Computed values

Calculations on an ultrathin sheet of MoSeTe (uniaxial strain ε_yy = +1.5%, y in-plane and ⊥ shortest lattice vector) with GGA-PBEsol (remark: doubtful) yield an electron affinity of 4.27 eV.

With r²SCAN, we obtain for Cs2KMn2F9 (space group P63/mmc) a net magnetic moment of 0.57 μB per atom.

Calculations on rutile RuO2 (under biaxial strain of +2% in the (001) plane, other dimensions fixed) with GGA-PBEsol yield a mean distance to the nearest neighbour of 1.967 Å, a shortest distance from Ru to its first shell of neighbours of 1.967 Å and a longest distance from Ru to its first shell of neighbours of 1.991 Å.

Calculations on TaLi2SbO6 (space group R3) with SevenNet-0 (machine-learned potential) (remark: without LO-TO splitting) yield a highest zone-center phonon frequency of 813 cm⁻¹.

Calculations on ScSbSeTe2 (space group Imm2) with PET-OMat-S (machine-learned potential) yield a volume of 29.1 Å³ per atom.

With HSE06@PBE, we obtain for the magnesium cadmium zinc sulfide Mg2CdZnS4 (space group P4mm) (external pressure of 4.5 GPa) a calculated band gap of 1.54 eV.

With SCAN, we obtain for WO2F2 (space group Pmc21) ((100) plane strained biaxially by +2%) a calculated smallest direct gap of 3.619 eV.

With HSE06@PBE, we obtain for the lithium tantalum niobium oxide Li2TaNbO6 (space group C2) ((001) plane strained biaxially by -2.25%) a calculated smallest direct gap of 5.590 eV.

With PBE+U, we obtain for the potassium iron titanium fluoride KFeTiF6 (space group Imma) a largest spin moment on one atom of 3.790 μB.

Calculations on AlTi4SiC2 (space group Pm) (external pressure of 20 GPa) with GGA-PBE yield a calculated band gap of 0.00 eV.

Calculations on the hafnium zirconium oxide HfZrO4 (space group P-4m2) ((100) plane strained biaxially by +3%) with GGA-PBEsol yield a lowest optical phonon at the zone centre (negative if imaginary) of -95.96 cm⁻¹, a mean electronic relative permittivity of 5.306 and a long-wavelength refractive index (mean over directions) of 2.304.

Calculations on beta-Pd3Mg (space group Pm-3m) with SCAN (remark: doubtful: it includes the strain energy of another functional's geometry) yield a formation energy of -0.48 eV per atom.

Calculations on TiO2 (space group P42/nmc) with WC yield a calculated band gap of 2.38 eV. Experimentally, TiO2 (TiO2(B)) has a band gap of 3.0 eV (n-type).

Calculations on the tungsten molybdenum telluride WMoTe4 (space group P-6m2) ((0001) plane strained biaxially by -2.4%) with HSE06@PBE yield a calculated band gap of 1.01 eV.

With PET-OMAD-S (machine-learned potential), we obtain for ZnCdAsI (space group R3m) ((0001) plane strained biaxially by -3%) a lowest optical phonon at the zone centre (negative if imaginary) of 34.56 cm⁻¹.

With GGA-PBEsol, we obtain for WMoN2 (space group P-3m1) (+3.6% biaxial strain in the (0001) plane) a density of states within about 0.2 eV of the Fermi level of 0.450 states/eV per atom, a mean Fermi velocity of 6.958 10⁵ m/s, an energy relative to the unstrained cell of 50.56 meV/atom and a mean in-plane stress, positive in tension of 22.05 GPa.

Calculations on the indium gallium nitride In2Ga3N5 (space group R3m) ((0001) plane strained biaxially by -1.2%) with GGA-PBEsol yield an energy relative to the unstrained cell of 4.103 meV/atom and a mean in-plane stress, positive in tension of -4.122 GPa.

Calculations on Al2PAs (space group P-4m2) with LDA yield a density of 3.118 g/cm³, a mean distance to the nearest neighbour of 2.387 Å, a lattice constant a of 3.919 Å, a lattice constant c of 5.542 Å and a mean distance from the Al site to its 4 nearest neighbours of 2.400 Å.

With LDA, we obtain for the calcium manganese antimonide CaMnSb2 (space group I4/mmm) (remark: not the ground state) a net magnetic moment of 0.83 μB per atom.

With GFN1-xTB (tight binding), we obtain for wurtzite GaAs (space group P63mc) (-0.75% uniaxial strain along [0001]) (remark: without LO-TO splitting) a highest zone-center phonon frequency of 217 cm⁻¹. Measurements on GaAs (P63mc) find a highest zone-centre phonon of 267 cm⁻¹ (nanostructure, Raman scattering at room temperature).

With SevenNet-0 (machine-learned potential), we obtain for NaH6SeO6F (space group R3) a volume of 9.1 Å³ per atom.

Calculations on the platinum palladium cobalt silicide PtPd4CoSi3 (space group Pm) ([001], [010] shear strain component = +6.75%) with WC yield a net magnetic moment of 0.09 μB per atom.

With PBE+D3(BJ), we obtain for gamma-InSe (remark: without LO-TO splitting) a highest zone-center phonon frequency of 222 cm⁻¹. Experiment gives it a highest zone-centre phonon of 227 cm⁻¹ (gamma (layered), Raman).

With GGA-PBE, we obtain for ZnSiN2 (space group P3m1) (ε_[0001] = -1%, uniaxial) an energy relative to the unstrained cell of 1.181 meV/atom and a uniaxial stress, positive in tension of -3.537 GPa.

With GFN1-xTB (tight binding), we obtain for an ultrathin sheet of copper chloride CuCl (remark: without LO-TO splitting) a highest zone-center phonon frequency of 257 cm⁻¹.

With GGA-PBEsol, we obtain for the magnesium zinc oxide MgZnO2 (space group P3m1) ((0001) plane strained biaxially by -0.75%) (remark: without LO-TO splitting) a highest zone-center phonon frequency of 543 cm⁻¹.

With rigid-ion Morse (force field), we obtain for the strontium titanium tin oxide Sr2TiSnO6 (space group P4/mmm) ([001], [100] shear strain component = +3.38%) an energy relative to the unstrained cell of 4.734 meV/atom and a shear stress of 3.514 GPa.

Calculations on AgLa3GeS7 (space group P63) ((0001) plane strained biaxially by -1%) with HSE06@PBE yield a calculated smallest direct gap of 3.465 eV. Experimentally, unstrained AgLa3GeS7 (hexagonal, P63) has a band gap of 2.5 eV.

With GGA-PBE, we obtain for Sr5Si3 (space group I4/mcm) (+1.5% biaxial strain in the (001) plane) a volume of 32.9 Å³ per atom. In experiments on unstrained Sr5Si3 (I4/mcm), the volume is 32.17 Å³/atom (298 K, diffraction).

Calculations on the cadmium sulfide CdS (space group F-43m) (in the unit cell of CdSe) with GW (G0W0@PBE) yield a calculated band gap of 1.58 eV. Experiment gives unstrained CdS (wurtzite, P63mc) a band gap of 2.5 eV.

Calculations on TaPbS3Te (space group P3m1) (at 0.5 GPa) with PBE+D3(BJ) yield a density of states within about 0.2 eV of the Fermi level of 0.495 states/eV per atom.

With rev-vdW-DF2, we obtain for Zr4Si3Ge (space group P2/m) a formation energy of -0.60 eV per atom.